DFT results

[DFT (PBE)] ZrTi3Si2Ge2 (space group Pmm2): volume = 16 Å³/atom
[DFT (PBEsol)] Hg2MnS3 (space group No. 119), +1.5% biaxial strain in the (100) plane: volume = 24 Å³/atom
[SevenNet-0 (machine-learned potential)] erbium niobate (space group No. 119): volume = 15 Å³/atom
[DFT-LDA] GaScN2 (space group No. 166), -0.5% biaxial strain in the (0001) plane: volume = 10 Å³/atom
[PET-OMat-S+D3(BJ) (machine-learned potential)] Al3P2As (space group Pmm2): volume = 21 Å³/atom
[MACE-MPA-0 (machine-learned potential)] CrCa2O4 (space group No. 139), +3% biaxial strain in the (001) plane: volume = 13 Å³/atom
[DFT (PBE)] Cs4AlVP4 (space group I222): volume = 35 Å³/atom
[PBE+D3(BJ)] SnSSe (space group No. 186), +0.75% biaxial strain in the (0001) plane: volume = 24 Å³/atom
[optB88-vdW] Al2PdLi (space group No. 225): volume = 14 Å³/atom; vs expt.: volume 13.81 Å³/atom (diffraction)
[PET-MAD-S 1.6+D3(BJ) (machine-learned potential)] silica (space group No. 15), +3% uniaxial strain along [001]: volume = 14 Å³/atom; vs expt.: unstrained SiO2 (C2/c): volume 17.22 Å³/atom (diffraction)
[LDA+SOC] rock salt scandium nitride: volume = 11 Å³/atom; vs expt.: volume 10.94 Å³/atom (diffraction)
[r2SCAN meta-GGA] WVSi4 (space group No. 65), -0.5% uniaxial strain along [100]: volume = 13 Å³/atom
[PET-OMat-S (machine-learned potential)] CaTiCo10 (space group P6/mmm), -4.5% biaxial strain in the (0001) plane: volume = 12 Å³/atom
[DFT (PBEsol)] Ga4Pt4YLa (space group No. 99), at 16 GPa: volume = 17 Å³/atom
[PET-OMat-S (machine-learned potential)] La4C2N5 (space group C2/m): volume = 15 Å³/atom
[DFT (PBEsol)] SnTi2Pb3O9 (space group No. 99), +1% biaxial strain in the (100) plane: volume = 13 Å³/atom
[DFT-LDA] manganese telluride (space group No. 194): volume = 17 Å³/atom; vs expt.: MnTe (Fm-3m): volume 26.73 Å³/atom (diffraction)
[MS2] anti-CdCl2-type cesium oxide (space group No. 166), -2.4% biaxial strain in the (0001) plane: volume = 34 Å³/atom; vs expt.: unstrained Cs2O (R-3m): volume 33.10 Å³/atom (diffraction)
[PET-OMat-S (machine-learned potential)] AlBiFe2O6 (space group R3): volume = 11 Å³/atom
[MACE-MPA-0 (machine-learned potential)] Ni2GeSi (space group P21), +1.2% biaxial strain in the (001) plane: volume = 12 Å³/atom
[PBE+D3] BiCs2SbO4 (space group No. 5), C2 order with 100% unlike pairs: volume = 25 Å³/atom
[DFT (PBE)] TiZrBa2O6 (space group No. 225): volume = 14 Å³/atom
[r2SCAN meta-GGA] rutile germanium dioxide (space group No. 136): volume = 9 Å³/atom; vs expt.: volume 9.26 Å³/atom (diffraction)
[DFT-LDA] NiPd2CoGe4 (space group No. 6), -0.75% uniaxial strain along [001]: volume = 14 Å³/atom